At the HSEsol level, Cu2B2SSe3 (P1, No. 1) shows a computed smallest valence-to-conduction band gap at the same k-point of 2.331 eV.
At the DFT-LDA level, Cd2SnO4 (Fddd, No. 70) shows a computed smallest valence-to-conduction band gap at the same k-point of 0.604 eV.
At the HSE06 hybrid DFT level, Ru2NiSnSi2 (P4/mmm, No. 123) shows an incompressibility of 206 GPa.
According to HSEsol, BaSnTi2O6 (Cm, No. 8) has a computed energy gap of 2.74 eV.
According to r2SCAN meta-GGA, Mn2P2O7 (P21/c, No. 14) has a formation energy per atom of -2.40 eV/atom.
At the GW (G0W0 from r2SCAN) level, Hg3Zn4Te7 (R3m, No. 160) (ordering with R3m symmetry, 43% of pairs unlike) shows a computed energy gap of 0.96 eV.
According to DFT-LDA, HfCuPb (P63/mmc, No. 194) (remark: doubtful) has an electronic density of states near the Fermi level (within about 0.2 eV) of 0.352 states/eV per atom.
According to PET-OMat-S (machine-learned potential), Zr2CoPdSi2 (C2/m, No. 12) has an incompressibility of 162 GPa.
At the PET-MAD-S 1.6 (machine-learned potential) level, ordered Hg0.6Zn0.4S (R3m, No. 160) shows a V/N of 23.3 Å3/atom.
At the rev-vdW-DF2 level, Cu2VSeO3 (Cm, No. 8) shows an electronic density of states near the Fermi level (within about 0.2 eV) of 0.449 states/eV per atom, a degree of spin polarisation around E_F of -8.44 % and a largest single-site spin moment (m_max) of 0.217 μB.
According to AM05, RuCoPt2Al6 (P3m1) has a formation energy per atom of -0.67 eV/atom.
According to r2SCAN meta-GGA, Mn5Co (P-62m, No. 189) ([0001]–[11-20] shear strain: +1.5%) has an electronic density of states near the Fermi level (within about 0.2 eV) of 1.204 states/eV per atom, a strain energy of 1.085 meV/atom and a shear stress of 2.165 GPa.
At the r2SCAN meta-GGA level, Ta5Ti3 (Im-3m) (on the lattice of Ta5W3) shows a minimum optical phonon frequency ω_min at the Γ point (imaginary modes negative) of -36.41 cm^-1.
According to DFT (PBEsol), body-centered cubic Ag has a V/N of 16.8 Å3/atom. Experimentally, Ag (Fm-3m) has a volume of 17.05 Å³/atom (293 K, diffraction).
At the HSE06 hybrid DFT level, In6WO12 (R-3, No. 148) ((11-20) in-plane biaxial strain of +1.5%, no out-of-plane cell relaxation) (remark: doubtful: two programs disagree under PBEsol) shows a strain energy of 6.097 meV/atom.
According to B3LYP, ordered CdTe0.75Se0.25 (P-43m, No. 215) ((001) in-plane biaxial strain of -0.8%) has a computed smallest valence-to-conduction band gap at the same k-point of 1.664 eV.
At the RPA@PBEsol level, Ta2Cu3 (I4/mmm, No. 139) (remark: doubtful: it includes the strain energy of another functional's geometry) shows a formation energy per atom of 0.11 eV/atom.
At the HSE06 hybrid DFT level, LaPd4Al3 (C2/m) (-1% biaxial strain in the (0001) plane) shows a computed energy gap of 0.00 eV.
At the optPBE-vdW level, V3IrRh (Cmmm, No. 65) shows an electronic density of states near the Fermi level (within about 0.4 eV) of 1.048 states/eV per atom.
At the DFT (PBEsol) level, MgPb4SSe4 (I4/m, No. 87) shows a harmonic mean of the directional hole effective masses of 0.176 m_e.
According to HSE06+D3(BJ), TiTe2 (Pa-3) has a largest single-site spin moment (m_max) of 1.457 μB.
At the DFT (PBEsol) level, RuCrAs2 (Pmc21) shows a density of 8.495 g/cm^3, an average nearest-neighbor distance of 2.430 Å, a length of lattice vector a of 3.444 Å, a cell length b of 6.145 Å, a unit cell dimension c of 5.595 Å and a mean bond length between the As site and its 8 nearest neighbours of 2.607 Å.
At the DFT (PBEsol) level, HgCd3Se2Te2 (P3m1, No. 156) shows an elastic stiffness coefficient c44 of 11.95 GPa, a Poisson's ratio ν_H in the Hill approximation of 0.364, a speed of sound (longitudinal, polycrystalline) of 3.195 km s⁻¹, a polycrystalline transverse sound velocity of 1.479 km s⁻¹ and an elastic-constant Debye temperature T_D of 157.4 K.
According to PET-OMat-S (machine-learned potential), Tl2FeF5 (P4/mmm) has an incompressibility of 25 GPa.